Calculations on RuNi2AlC in #123 with optPBE-vdW yield a calculated electronic band gap of 0.0 eV.
With HSE, we obtain for Mg2ZrTiO6 in R3 (+1.2% biaxial strain in the (11-20) plane) a calculated smallest direct gap of 5.217 eV.
Calculations on Ir5CuAl4 in #123 (-1.5% (001) biaxial strain) with r²SCAN yield a near-Fermi-level density of states (DOS, window half-width ≈ 0.2 eV) of 0.241 states/eV per atom, an energy relative to the unstrained structure of 8.471 meV per atom and a mean in-plane stress (negative in compression) of -6.810 GPa.
With GGA-PBEsol, we obtain for Ti5Si in #65 (remark: doubtful: it relaxed to a cell whose proportions differ from the given one's by over 8%) a formation energy of -0.3 eV per atom.
Calculations on BaSrPbF6 in #44 (+1% [100] uniaxial strain) with PET-OMat-S (machine-learned potential) yield an energy relative to the unstrained structure of 0.374 meV per atom and a longitudinal stress in uniaxial tension (+) or compression (−) of 0.662 GPa.
With BEEF-vdW, we obtain for AlB2-type CrB2 in P6/mmm (+3% biaxial strain in the (0001) plane) (remark: doubtful) an energy relative to the unstrained structure of 24.68 meV per atom and a mean in-plane stress (negative in compression) of 16.46 GPa.
Calculations on MgCdRh8Zn4Si2 in #139 with r²SCAN yield a formation energy of -0.6 eV per atom.
With vdW-DF-C09, we obtain for BaSn2O3 in #15 (1 GPa) a calculated electronic band gap of 1.1 eV.
With HSE06+D3, we obtain for CTe2 in #60 (2 GPa) a cell volume per atom of 29 Å³/atom.
With TM, we obtain for Ag2CdSiSe2Te2 in #42 (remark: doubtful: it includes the strain energy of another functional's geometry) a formation energy of -0.1 eV per atom.
With GGA-PBEsol, we obtain for MgHf3C in #221 a Poisson's ratio (Voigt–Reuss–Hill average) of 0.217, a vL (polycrystal) of 5.105 km/s, a speed of sound (shear waves, polycrystal) of 3.070 km/s and a ΘD (elastic) of 385.0 K.
Calculations on MoGaO4 in Cmmm with MACE-MPA-0 (machine-learned potential) (remark: doubtful: it relaxed to a cell whose proportions differ from the given one's by over 8%) yield an isotropic shear modulus μ (Hill approximation) of 83.53 GPa, a polycrystalline Young's modulus (Hill) of 219.6 GPa, a Poisson's ratio (Voigt–Reuss–Hill average) of 0.315, a vL (polycrystal) of 7.354 km/s, a speed of sound (shear waves, polycrystal) of 3.825 km/s and a ΘD (elastic) of 570.7 K.
With r2SCAN+D3(BJ), we obtain for C18H10I2N2 in #14 a directional harmonic mean hole mass ⟨1/mh*⟩⁻¹ of 2.565 m_e.
With r2SCAN+D3(BJ), we obtain for W3ZrS6Te2 in #44 a length of lattice vector a of 3.338 angstrom, a lattice parameter b of 25.92 angstrom, a unit-cell edge length c of 5.807 angstrom, a theoretical density of 7.208 g/cm³, an average nearest-neighbor distance of 2.478 angstrom and a shortest bond length from Te to its first coordination sphere of 2.728 angstrom.
Calculations on Ta6O in #12 (6 GPa) with HSE yield a near-Fermi-level density of states (DOS, window half-width ≈ 0.4 eV) of 0.415 states/eV per atom.
Calculations on Mn5Fe6Si in Immm with GGA-PBEsol yield a formation energy of -0.1 eV per atom.
Calculations on Ti6CrSb2 in #38 with r2SCAN-L (remark: doubtful: the average over energy may be far from the value at the Fermi level itself, and can even change the other way) yield a near-Fermi-level density of states (DOS, window half-width ≈ 0.2 eV) of 1.075 states/eV per atom.
Calculations on TiSHI in #160 with SevenNet-l3i5+D3(BJ) (machine-learned potential) (remark: without LO-TO splitting) yield a highest-frequency Γ mode without LO–TO splitting of 1443 cm^-1.
With HSE, we obtain for Cd3CaO4 in Cmmm (+0.5% biaxial strain in the (001) plane) a maximum first-shell Cd–neighbour separation r_max of 2.378 angstrom and an εzz (z normal to the (001) plane) of -0.430 %.
Calculations on CoAu4Ni2Cu in #99 with r²SCAN (remark: doubtful) yield an isotropic shear modulus μ (Hill approximation) of 34.59 GPa, a polycrystalline Young's modulus (Hill) of 96.88 GPa, an elastic constant C11 of 185.7 GPa, an elastic constant C12 of 147.9 GPa, an elastic constant C13 of 152.8 GPa and an elastic constant C33 of 179.0 GPa.
With r²SCAN, we obtain for PuIn3 in #123 (+0.8% (001) biaxial strain) (remark: not the ground state) a near-Fermi-level density of states (DOS, window half-width ≈ 0.4 eV) of 0.916 states/eV per atom and a maximum local spin moment of 5.226 Bohr magnetons.
With r2SCAN+rVV10, we obtain for PbFe4As10O22 in P-1 (+1% biaxial strain in the (001) plane) (remark: not the ground state) a cell volume per atom of 15 Å³/atom. As measured, unstrained PbFe4As10O22 (P-1) has a volume of 15.02 Å³/atom (diffraction).
Calculations on CsK2AsO4 in #121 with r²SCAN (remark: doubtful) yield a directional harmonic mean hole mass ⟨1/mh*⟩⁻¹ of 3.652 m_e.
Calculations on Co7Ge3Si in #187 with HSE yield a calculated electronic band gap of 0.0 eV.
Calculations on Ni3Ag2CuSn2 in #6 with GGA-PBEsol yield a formation energy of 0.0 eV per atom.
Calculations on Zr6SnBi2 in #189 with GGA-PBEsol yield a near-Fermi-level density of states (DOS, window half-width ≈ 0.2 eV) of 0.446 states/eV per atom, an isotropic shear modulus μ (Hill approximation) of 43.71 GPa, a polycrystalline Young's modulus (Hill) of 116.0 GPa, an elastic constant C11 of 174.3 GPa, an elastic constant C12 of 97.64 GPa and an elastic constant C13 of 79.41 GPa.
With GGA-PBEsol, we obtain for Al3SiCP2N in #6 (with the lattice vectors of Ga3SiCP2N) a calculated electronic band gap of 0.4 eV.
With r²SCAN, we obtain for Mn6ZnGe in #187 a formation energy of 0.0 eV per atom.
With HSE, we obtain for BaYTi2O6 in #123 a near-Fermi-level density of states (DOS, window half-width ≈ 0.2 eV) of 0.164 states/eV per atom.
With MACE-MPA-0+D3(BJ) (machine-learned potential), we obtain for SrAl2SnO6 in #164 a formation energy of -2.6 eV per atom.
Calculations on MgHgPb2As4 in I-4 with WC yield a K0 of 45 GPa.
Calculations on MnFe4Pt3Ni4 in Pmmm with r²SCAN yield a cell volume per atom of 13 Å³/atom.